Calculated properties

[DFT-LDA] FeAl (Pm-3m): mean density of states in a window of roughly ±0.4 eV centred on EF = 1.237 states/eV per atom, spin polarization around the Fermi energy = -48.41 %, largest on-site spin moment = 0.661 μB; vs expt.: ordered moment = 0 μB (for Fe)
[HSE] Ti2SiGe3 (C222), Al substitutional on Si, sublattice concentration 1/6: mean density of states in a window of roughly ±0.4 eV centred on EF = 0.305 states/eV per atom
[HSE] NbW2S3Te3 (Cm), N substitutional on S (site 2 of 3), sublattice concentration 1/9: mean density of states in a window of roughly ±0.4 eV centred on EF = 0.291 states/eV per atom
[r²SCAN] Mo2GaC (R3m), N substitutional on C, sublattice concentration 1/7: mean density of states in a window of roughly ±0.4 eV centred on EF = 0.568 states/eV per atom
[r²SCAN] NbCo2Pt (P4/mmm), neutral Co vacancy, simulation box of 32 atoms: mean density of states in a window of roughly ±0.4 eV centred on EF = 0.482 states/eV per atom, spin polarization around the Fermi energy = -21.50 %, total spin moment per cell = 6.454 μB, largest on-site spin moment = 1.058 μB
[GFN1-xTB (tight binding)] Ge2Si3C5 (Imm2), neutral Si vacancy (site 1 of 3), 50-atom cell: mean density of states in a window of roughly ±0.4 eV centred on EF = 0.275 states/eV per atom
[r²SCAN+SOC] MgZr4Cu (P4/mmm), Al substituting for Mg, 1 in 4: mean density of states in a window of roughly ±0.4 eV centred on EF = 0.828 states/eV per atom
[HSE] Ba2TiRuO6 (Cmmm): mean density of states in a window of roughly ±0.4 eV centred on EF = 0.095 states/eV per atom, spin polarization around the Fermi energy = -98.14 %, largest on-site spin moment = 1.125 μB
[HSE] La5Rh2Ge (Fmmm), As substitutional on Ge, sublattice concentration 1/4: mean density of states in a window of roughly ±0.4 eV centred on EF = 0.722 states/eV per atom
[HSE] Sc5Fe2Cu (Fmmm), Au substituting for Cu, 1 in 4: mean density of states in a window of roughly ±0.4 eV centred on EF = 0.624 states/eV per atom
[GGA-PBEsol] Zr4Co7Ge6 (Im-3m), Mn substitutional on Zr, Mn doping level: 25% (remark: doubtful): mean density of states in a window of roughly ±0.4 eV centred on EF = 0.504 states/eV per atom, total spin moment per cell = 3.962 μB
[HISS] Y4GaAsS2 (P2/m), Cl substitutional on S (site 2 of 2), sublattice concentration 1/8: mean density of states in a window of roughly ±0.4 eV centred on EF = 0.201 states/eV per atom
[rev-vdW-DF2] TiCr2 (Fd-3m), Sb substituting for Ti, 12.5% Sb: mean density of states in a window of roughly ±0.4 eV centred on EF = 0.694 states/eV per atom
[GGA-PBEsol] PdPtCo2Ge2 (P4mm), Ga substitutional on Ge (next to 4 Co, 1 Pd and 4 Pt), sublattice concentration 1/8: mean density of states in a window of roughly ±0.4 eV centred on EF = 0.962 states/eV per atom, spin polarization around the Fermi energy = -45.17 %, total spin moment per cell = 4.87 μB, largest on-site spin moment = 0.811 μB
[HSE06+D3(BJ)] TaS2 (R-3m), O substitutional on S, O doping level: 12.5%: mean density of states in a window of roughly ±0.4 eV centred on EF = 0.326 states/eV per atom
[BEEF-vdW] Pb2HfRuO6 (I4/m), neutral Pb vacancy, 30-atom cell: mean density of states in a window of roughly ±0.4 eV centred on EF = 0.231 states/eV per atom, spin polarization around the Fermi energy = -44.98 %, total spin moment per cell = 8.001 μB, largest on-site spin moment = 1.754 μB
[MS-PBEl] TiRh3Au5 (Imm2): mean density of states in a window of roughly ±0.4 eV centred on EF = 0.751 states/eV per atom
[GGA-PBEsol] Ca3Mg4Ge4 (C2/m), neutral Mg vacancy, simulation box of 33 atoms: mean density of states in a window of roughly ±0.4 eV centred on EF = 0.239 states/eV per atom
[HISS] Ti4AgAl5 (P4/mmm), neutral Al vacancy (site 1 of 3), simulation box of 40 atoms: mean density of states in a window of roughly ±0.4 eV centred on EF = 0.453 states/eV per atom
[SCAN+rVV10] ZrSi2 (C2/c), W substitutional on Zr, sublattice concentration 1/10: mean density of states in a window of roughly ±0.4 eV centred on EF = 0.319 states/eV per atom
[HSEsol] AgSn4Sb5 (I4/mmm), Ge substitutional on Sn (site 2 of 2), sublattice concentration 1/20 (remark: doubtful: the cells may differ in a second way, such as a distortion that only some of them made, so their differences needn't come from the stated change): mean density of states in a window of roughly ±0.4 eV centred on EF = 0.395 states/eV per atom
[rVV10] NbCo2Te3 (P2_1/m), neutral Co vacancy (9-fold site), simulation box of 24 atoms: mean density of states in a window of roughly ±0.4 eV centred on EF = 0.790 states/eV per atom, spin polarization around the Fermi energy = -25.62 %, total spin moment per cell = 6.905 μB, largest on-site spin moment = 1.250 μB
[MS-B86bl] Co3Ni4Al7 (Pm): mean density of states in a window of roughly ±0.4 eV centred on EF = 0.517 states/eV per atom
[r²SCAN] SnPt4Se10 (P-3m1), Ga substitutional on Sn, sublattice concentration 1/4: mean density of states in a window of roughly ±0.4 eV centred on EF = 0.152 states/eV per atom